DFT results

Q: What does DFT (PBEsol) give for tetragonal Zr2CoPtCu2Ga2 (P-4m2) (remark: without LO-TO splitting)?
A: The highest zone-center phonon frequency is 238 cm⁻¹.

Task: estimate the vdW-DF3-opt2 result for Hf4O4TeS3 (Amm2) (remark: doubtful: it includes the strain energy of another functional's geometry).
Answer: energy relative to the I4mm order with 57% unlike pairs 2.232 meV/atom

Q: What does N12-SX give for Mg3ZnO4 (Cmmm) (on the lattice of Mg3MnO4)?
A: The calculated band gap is 5.17 eV.

Task: estimate the rev-vdW-DF2 result for tetragonal GeSnO2Br2 (P4mm).
Answer: volume 18.5 Å³ per atom

Q: What does rVV10 give for triclinic C22H12N2O2S (P-1) (at 0.5 gigapascals)?
A: The lowest optical phonon at the zone centre (negative if imaginary) is 36.56 cm⁻¹.

Q: What does DFT (PBEsol) give for tetragonal CoPdCu4Zn6 (I4/mmm) (remark: without LO-TO splitting)?
A: The highest zone-center phonon frequency is 245 cm⁻¹.

Task: estimate the WC result for cubic Mn3Sn (Fm-3m) (remark: not the ground state; doubtful).
Answer: density of states within about 0.2 eV of the Fermi level 0.786 states/eV per atom, mean Fermi velocity 1.659 10⁵ m/s, spin polarisation near the Fermi level 95.46 % and largest spin moment on one atom 3.045 μB
In experiments on Mn3Sn (P63/mmc), the ordered moment is 2.54 μB (single crystal, for Mn, single-crystal neutron diffraction at 300 K).

Task: estimate the rev-vdW-DF2 result for C7H8Cl2O4 (C2) (at 8 GPa).
Answer: calculated band gap 3.34 eV

Task: estimate the DFT-LDA result for tetragonal V3Mo4 (I4/mmm) (+1.5% (110) biaxial strain).
Answer: density of states within about 0.2 eV of the Fermi level 0.640 states/eV per atom

Q: What does r²SCAN+rVV10 give for Sn4TiSSe9 (P3m1)?
A: The elastic constant C13 is 11.88 GPa, the elastic constant C33 is 29.75 GPa, the elastic constant C44 is 8.78 GPa and the Poisson's ratio (Hill average) is 0.246.

Task: estimate the MS-B86bl result for trigonal BaOsGeO6 (P312) (+1.2% shear, axes [1-100] and [11-20]) (remark: doubtful: the gap is so narrow that the bands may be crossed or inverted).
Answer: calculated band gap 0.13 eV

Task: estimate the r²SCAN+D3(BJ) result for orthorhombic silicon diselenide (Ibam) (at 4 gigapascals).
Answer: volume 23.5 Å³ per atom
Experimentally, SiSe2 (Ibam) at ambient pressure has a volume of 28.28 Å³/atom (diffraction).

Task: estimate the optB88-vdW result for cubic Ag7In (Fm-3m) (remark: doubtful: it includes the strain energy of another functional's geometry).
Answer: formation energy -0.01 eV per atom

Task: estimate the vdW-DF2 result for monoclinic C10O10Re2 (C2/c) (remark: doubtful).
Answer: mean electron effective mass 2.31 electron masses

Q: What does B3LYP give for rhombohedral LaMgPO (R-3m)?
A: The calculated band gap is 3.32 eV.

Task: estimate the PET-OMat-S (machine-learned potential) result for cubic TiCoCuIr (F-43m) (remark: doubtful: the cell is unstable against strain in DFT).
Answer: elastic constant C11 142.3 GPa, elastic constant C12 217.6 GPa and elastic constant C44 100.6 GPa

Q: What does r2SCAN meta-GGA give for GeZrTi2O8 (P422)?
A: The density is 5.397 g/cm³, the mean distance to the nearest neighbour is 1.922 Å, the lattice constant a is 4.967 Å, the lattice constant c is 4.835 Å and the mean distance from the Ge site to its 8 nearest neighbours is 2.095 Å.

Task: estimate the PET-OMat-S (machine-learned potential) result for orthorhombic AuTaNbSb3 (I2_12_12_1) (remark: without LO-TO splitting).
Answer: highest zone-center phonon frequency 211 cm⁻¹

Task: estimate the r2SCAN meta-GGA result for monoclinic MgSbS2I (C2/m).
Answer: volume 25.7 Å³ per atom

Q: What does DFT (PBEsol) give for Sr3CaO4 (Cmmm) (remark: without LO-TO splitting)?
A: The highest zone-center phonon frequency is 455 cm⁻¹.

Q: What does MN15-L give for platinum (-2.4% [001] uniaxial strain)?
A: The density of states within about 0.2 eV of the Fermi level is 1.713 states/eV per atom and the mean Fermi velocity is 4.250 10⁵ m/s.

Q: What does MS2 give for tetragonal Pb2SeS (P4/mmm) (+1.5% (001) biaxial strain)?
A: The mean in-plane stress, positive in tension is 2.011 GPa.

Q: What does BEEF-vdW give for Ti3Cu2NiGa2Al (Amm2)?
A: The density of states within about 0.2 eV of the Fermi level is 0.649 states/eV per atom.

Task: estimate the MACE-MPA-0 (machine-learned potential) result for triclinic Ba2HfBiO6 (P-1) (remark: doubtful).
Answer: lowest optical phonon at the zone centre (negative if imaginary) 32.87 cm⁻¹